First-principles data

| Crystal | Symmetry | System | Functional | Result | experiment |
|---|---|---|---|---|---|
| Pt6TiY | P4/mmm, tetragonal | sheared by +2.25% between the [110] and [001] axes | HSE03 | theoretical E_gap 0.00 eV | - |
| HfN3Ti2 | P2_1/m, monoclinic | - | rev-vdW-DF2 | theoretical E_gap 0.00 eV | - |
| Al4CCl6O | R3m, rhombohedral | P = 1 GPa | r2SCAN+D3(BJ) | volume 24.5 Å³ per atom | - |
| Ag4CuNiSn2 | Pm, monoclinic | under uniaxial strain of +1% in the [100] direction | r2SCAN | maximum distance from Cu to its first-shell neighbors 3.304 Å | - |
| Ni7Pd2 | P-62m | - | BLYP | density of electronic states g(E) within roughly 0.2 eV on either side of the Fermi level 1.836 states/eV per atom; spin polarisation of the electronic states near the Fermi level -81.36 %; largest single-site spin moment (m_max) 0.746 μ_B | - |
| Br3CsPb | I4/mcm, tetragonal | - | r2SCAN | formation energy from the elements -1.61 eV atom⁻¹ | - |
| Fe3Mo5Ni2 | Cm, monoclinic | P = 10 GPa | HSE06 | density of electronic states g(E) within roughly 0.2 eV on either side of the Fermi level 0.470 states/eV per atom; spin polarisation of the electronic states near the Fermi level -7.10 %; largest single-site spin moment (m_max) 3.242 μ_B | - |
| FeCo | R-3m | - | PBEsol | magnetic moment 1.94 μ_B/atom | Fe0.5Co0.5 (Pm-3m): saturation moment per atom = 2.42 μB (magnetization) |